compound, space group, system, theory, remark, result, expt.
N₄TiVZr₂, "Cmmm, No. 65", -, r2SCAN meta-GGA, doubtful, volume per atom 11.0 Å³ per atom, -
InGaP2, P3m1, at 1.5 GPa, SCAN, -, calculated bandgap 1.12 eV, "Ga0.5In0.5P (alloy, F-43m) at ambient pressure: band gap = 1.9 eV (298 K, direct, random alloy (disordered Ga/In))"
zinc orthostannate, "I-42m, No. 121", -, HSE06 hybrid DFT, doubtful: it includes the strain energy of another functional's geometry, ΔH_f -1.43 eV atom⁻¹, -
AuNd₂Si₂Zn, "P-6m2, No. 187", -, HSE06 hybrid DFT, "doubtful: the run may have ended in a false, metastable or unconverged electronic or spin state", volume per atom 23.1 Å³ per atom, -
Ti2Mo2C3, C2/m, -, DFT (PBEsol), -, frequency of the lowest Γ-point optical mode (negative values denote imaginary frequencies) 191.6 cm-1, -
MgBe2P2, P-3m1, -, GW (G0W0@r2SCAN), -, calculated bandgap 1.65 eV, -
Mg₅Sb₄Sr, "P-3m1, No. 164", -, PET-OMat-S+D3(BJ) (machine-learned potential), -, volume per atom 27.3 Å³ per atom, -
Cl₃InLi₂, "Immm, No. 71", -, r2SCAN meta-GGA, -, a-axis length 4.097 Å; cell length b 5.196 Å; c lattice constant 12.60 Å; density 2.911 g/cc; mean NN distance 2.561 Å; mean separation ⟨d⟩ between lithium and its 5 closest neighbors 2.492 Å, -
YBr2Cl, P1, -, HSE06+D3(BJ), doubtful, electron effective mass 1.49 m_e, -
CSc₂SiTi, "P4/mmm, No. 123", -, MACE-MPA-0 (machine-learned potential), -, frequency of the lowest Γ-point optical mode (negative values denote imaginary frequencies) 105.0 cm-1, -
MgTe₂Zn, "P-4m2, No. 115", "(001) biaxial strain, ε = -2.25%", DFT-LDA, -, strain energy per atom 5.468 meV per atom; average in-plane stress (tensile positive) -1.330 GPa, -
CsF₆RbS, "P3m1, No. 156", -, r2SCAN meta-GGA, -, frequency of the lowest Γ-point optical mode (negative values denote imaginary frequencies) 57.10 cm-1, -
F₆ScY, "Fm-3m, No. 225", -, HSE06 hybrid DFT, doubtful, hole effective mass (harmonic mean over directions) 3.925 m_e, -
NaO₆PbScTi, "R3, No. 146", -, DFT (PBEsol), -, Debye temperature from elastic wave velocities 472.2 K, -
2H-chromium disulfide, "P6₃/mmc, No. 194", -, PBEsol+DMFT, -, largest long-lived d-shell local moment in the paramagnetic state 0.087 μ_B; maximum instantaneous local moment of a d shell 1.955 μ_B, -
Cu₂GaInSe₄, "I-4, No. 82", under uniaxial strain of +2% in the [110] direction, DFT (PBEsol), -, volume per atom 22.9 Å³ per atom, -
Si₃Sn, "Cmcm, No. 63", "(001) biaxial strain, ε = -2%", GFN1-xTB (tight binding), -, strain energy per atom 8.488 meV per atom; average in-plane stress (tensile positive) -2.904 GPa, -
Al₂CFHf₄, "P-3m1, No. 164", using the Hf₄Al₂CN cell parameters, HSE06 hybrid DFT, -, density of electronic states g(E) within roughly 0.2 eV on either side of the Fermi level 0.246 states/eV per atom, -
Na2LiSb, Fm-3m, -, PBEsol+D3(BJ), doubtful: it includes the strain energy of another functional's geometry, energy relative to the composition-weighted average of Li₃Sb and Na₃Sb in their Fm-3m forms 121.2 meV per atom, -
AsMnOSc, "P4/nmm, No. 129", "(001) biaxial strain, ε = +1%", DFT (PBEsol), without LO-TO splitting, ω_max(Γ) 540 cm-1, -
GeSi₂, "I-4m2, No. 119", under uniaxial strain of +1.2% in the [001] direction, HLE16, -, "calculated direct gap E_g,dir 1.449 eV", -
Mo₈NbTa, "Cmmm, No. 65", "(001) biaxial strain, ε = +2%", r2SCAN meta-GGA, -, frequency of the lowest Γ-point optical mode (negative values denote imaginary frequencies) 102.3 cm-1, -
aluminum nitride, -, -, PBEsol+D3(BJ), -, volume per atom 10.4 Å³ per atom, volume = 10.43 Å³/atom (diffraction)
SeTe₂, "P1, No. 1", "(001) biaxial strain, ε = -1%", HSE06+D3, -, frequency of the lowest Γ-point optical mode (negative values denote imaginary frequencies) 44.52 cm-1, -